DFT results

compound; symmetry; case; functional; remark; result; experiment
rutile WO2; P42/mnm; -; WC; -; volume 11 Å³/atom; WO2 (P21/c): volume 11.09 Å³/atom (diffraction)
NaCl-type LiH; -; -; PBE+D3(BJ); -; static permittivity 13; static permittivity 13.2 (298 K, 6Li isotope)
Re2SiGe; P21; (100) surface, 14.6 Å film; PBEsol; -; density of states within about 0.2 eV of the Fermi level 0.695 states/eV per atom; -
TiHf2CN2; P-3m1; -; PET-OMat-S (machine-learned potential); -; lowest optical phonon at the zone centre (negative if imaginary) 112.3 cm⁻¹; -
WS2; P63/mmc; 2D sheet, 2 ML; PBE+D3(BJ); -; "mean distance to the nearest neighbour 2.409 Å; height between the outermost atoms 9.243 Å; mean spacing of the layers 6.090 Å"; -
FeTiSb; -; thin film exposing the (110) face, around 8 Å in thickness; PW91; -; work function 4.1 eV; -
NbTaLi2O6; R3; neutral Ta vacancy, 40-atom cell, μ_i = μ_i(pure element); SevenNet-l3i5 (machine-learned potential); -; defect formation energy 17.2 eV; -
Cu2O; Pn-3m; (111) surface, 7.3 Å film; PBEsol+D3(BJ); -; ionization energy 4.9 eV; ionisation energy 5.54 eV (cuprite, simple cubic, (111) face, 300 K, photoemission with 6 eV laser light)
ZnS; P3m1; In substituting for Zn, 1 in 18; PBE; doubtful; net spin moment of the cell 0.926 μB; -
CuO; P42/mmc; (101) surface, 5.1 Å film; PBEsol; doubtful: the k-mesh, or the interpolation on it, may be too coarse; density of states within about 0.2 eV of the Fermi level 0.731 states/eV per atom; -
zinc-blende MgSe; -; (110) slab, 12.6 Å thick; rSCAN; -; electron affinity 3.2 eV; -
In6AlGaP8; Pm; -; r2SCAN; -; hole mass (harmonic mean over directions) 0.211 m_e; -
beta-Si3N4; -; C substitutional on N (site 1 of 2), substituted fraction x = 1/16; PBEsol; doubtful; "net spin moment of the cell 1 μB; largest spin moment on one atom 0.225 μB"; -
BaCo2As2; I4/mmm; (101) surface, 7.4 Å film; WC; -; work function 3.4 eV; -
Al2TaNbO8; Cm; -; SevenNet-l3i5 (machine-learned potential); -; volume 12 Å³/atom; -
ordered NiGe0.5Si0.5; Pmc21; -; SevenNet-0 (machine-learned potential); -; volume 13 Å³/atom; -
ferroelectric orthorhombic ZrO2; -; -; SevenNet-l3i5 (machine-learned potential); -; volume 12 Å³/atom; volume 11.28 Å³/atom (diffraction)
ZrBr3; P63/mcm; Ti substitutional on Zr, substituted fraction x = 1/6; PBE+D3(BJ); -; "lattice constant a 6.707 Å; lattice constant c 6.162 Å; mean distance from the doped site to its 6 nearest neighbours 2.620 Å; change in volume per atom -0.952 %"; -
SnNiCu2; Pmmn; (100) slab, 8.6 Å thick; PBEsol; -; density of states within about 0.2 eV of the Fermi level 0.491 states/eV per atom; -
sphalerite ZnTe; -; -; PBEsol; -; volume 28 Å³/atom; volume 28.08 Å³/atom (diffraction)
Cd2PI; R3m; (11-20) surface, 6.5 Å film; LDA; -; calculated smallest direct gap 1.502 eV; -
ordered PtGe0.5Si0.5; Pmc21; (010) slab, 6.1 Å thick; AM05; -; work function 5.0 eV; -
LaLi3CSe; P3m1; (11-20) slab, 4.0 Å thick; PBEsol; -; electron affinity 2.4 eV; -
Ga5AlP3As3; Cm; -; PBEsol; -; bulk modulus 77 GPa; -
ordered CdSe0.75Te0.25; P4/mmm; -; rev-vdW-DF2; doubtful: the average over energy may be far from the value at the Fermi level itself, and can even change the other way; density of states within about 0.4 eV of the Fermi level 0.353 states/eV per atom; -
W2Si3Ge; Amm2; neutral Si-on-W antisite (next to 2 Ge and 8 Si), 36-atom cell, from the pure elements; r2SCAN; -; defect formation energy 5.2 eV; -
CdI2-type MgI2; -; 2D sheet, 2 ML; PBE+D3(BJ); -; electron affinity 2.7 eV; -
ordered Mg2Si0.25Ge0.75; Pm-3m; In substitutional on Mg, substituted fraction x = 1/16; PBE; doubtful; substitution energy 0.8 eV; -
ordered Mo0.5W0.5Si2; Cmmm; neutral Mo vacancy, 36-atom cell, μ_i = μ_i(pure element); PBEsol; -; defect formation energy 3.8 eV; -
HfSiO4; Cmmm; (010) surface, 13.1 Å film; SevenNet-0 (machine-learned potential); -; surface energy 1.1 J/m2; -
ullmannite NiSbS; -; neutral S-on-Sb antisite, supercell size: 24 atoms; r2SCAN; -; "mean outward shift of the defect site's first shell of neighbours -0.169 Å; largest shift of a host atom 0.225 Å"; -
Ni2PAs; C2/m; neutral As-on-P antisite, 32-atom cell; PBEsol; -; density of states within about 0.4 eV of the Fermi level 0.493 states/eV per atom; -